Calculated properties

(110)-oriented rock salt FLi surface, t_film = 4.3 Å by HSE06@PBE -> calculated lowest direct bandgap 7.671 eV; vs lab value: bulk FLi (Fm-3m): band gap 13.7 eV (single crystal, optical absorption)
FMgNZn [P6̄m2] by HSEsol -> calculated lowest direct bandgap 0.998 eV
Bi3SbSeTe5 [Cm] by LDA (remark: doubtful: the gap is so narrow that the bands may be crossed or inverted) -> calculated lowest direct bandgap 0.067 eV
BN [P6̄m2], atomically thin sheet, 5L by LDA -> calculated lowest direct bandgap 4.300 eV; vs lab value: BN (hexagonal (layered), P63/mmc): smallest direct gap 6.42 eV (film, 300 K, photocurrent excitation spectroscopy)
Cd3HgZnTe5 [Cm] by HSE06@PBE -> calculated lowest direct bandgap 1.220 eV
(112̄0)-oriented ordered Mg₀.₅Zn₀.₅Te surface [P3m1], t_film = 6.6 Å by HSE06@PBE -> calculated lowest direct bandgap 3.126 eV
(001)-oriented γ-AlLiO₂ surface, t_film = 4.7 Å by PW91 -> calculated lowest direct bandgap 3.512 eV
BiGeSbTe₄ [R3m] by r²SCAN+rVV10 -> calculated lowest direct bandgap 0.450 eV; vs lab value: BiGeSbTe4 (trigonal, R-3m): band gap 0.2 eV
Ge2SSe [P21/m], sheet, 2 layers by HSE06@PBE -> calculated lowest direct bandgap 1.986 eV; vs lab value: bulk Ge2SSe (alloy, Pnma): smallest direct gap 1.38 eV (polarised absorption and photoreflectance)
(010)-oriented Al₃NPSb surface [Cm], t_film = 7.3 Å by r²SCAN+D3(BJ) -> calculated lowest direct bandgap 1.429 eV
ordered Sn₀.₅Ge₀.₅S [Pmc2₁] by PBE -> calculated lowest direct bandgap 1.186 eV
delta-GaSe [P63mc], sheet, 2 layers by PBE+D4 -> calculated lowest direct bandgap 1.522 eV; vs lab value: GaSe (P63mc): band gap 2.3 eV (film, 3 layers, 77 K, scanning tunnelling spectroscopy)